DFT (r2SCAN) run on Sr2Ca6Ir (Fm-3m), (111) surface, 19.5 Å film finished: surface energy = 0.39 J/m2
DFT-PBEsol run on Y2ScZn (P4mm, No. 99) finished: bulk modulus = 53 GPa
DFT (r2SCAN) run on Ta5GaSi2 (Fmmm), Zn substituting for Ga, 1 in 4 finished: density of states within about 0.4 eV of the Fermi level = 0.270 states/eV per atom
DFT (r2SCAN) run on PtNi5 (P-3m1, No. 164), (10-10) slab, slab thickness = 8.9 Å finished: work function = 4.76 eV
DFT (LDA) run on BaYBi (I4/mmm, No. 139), (100) slab, slab thickness = 9.8 Å finished: work function = 2.07 eV
vdW-DF-cx run on Y5Sc3Sb8 (R-3m, No. 166), neutral vacant Sb site (next to 3 Sc and 3 Y), vs. pure elements, 32 atoms/cell (remark: doubtful: it includes the strain energy of another functional's geometry) finished: defect formation energy = 3.35 eV
r2SCAN+SOC run on Ta3V4Sn (P4/mmm, No. 123) finished: density of states within about 0.4 eV of the Fermi level = 1.083 states/eV per atom
DFT-PBEsol run on ZrNbCAs (P-3m1, No. 164), (11-20) slab, slab thickness = 8.4 Å (remark: doubtful: the differences between the cells may be largely numerical noise or rounding) finished: work function = 3.93 eV
hybrid DFT (HSE06) run on Ga2NP (Pmc2_1, No. 26), (110) slab, slab thickness = 6.1 Å finished: ionization energy = 6.04 eV
hybrid DFT (HSE06) run on ordered GaAlTe1.5Se1.5 (P1, No. 1) finished: calculated band gap = 1.31 eV
mBEEF run on B5N4P (I-4) (remark: doubtful: it includes the strain energy of another functional's geometry) finished: energy of formation = -0.77 eV/atom
DFT (r2SCAN) run on Ruddlesden-Popper Sr2TiO4 (I4/mmm), Gd substituting for Sr, 1 in 10 finished: calculated widest gap near the Fermi level = 2.699 eV, calculated gap between filled and empty levels = 0.000 eV; vs experimental value: undoped Sr2TiO4 (I4/mmm): band gap 3.5 eV (powder, UV-Vis against BaSO4)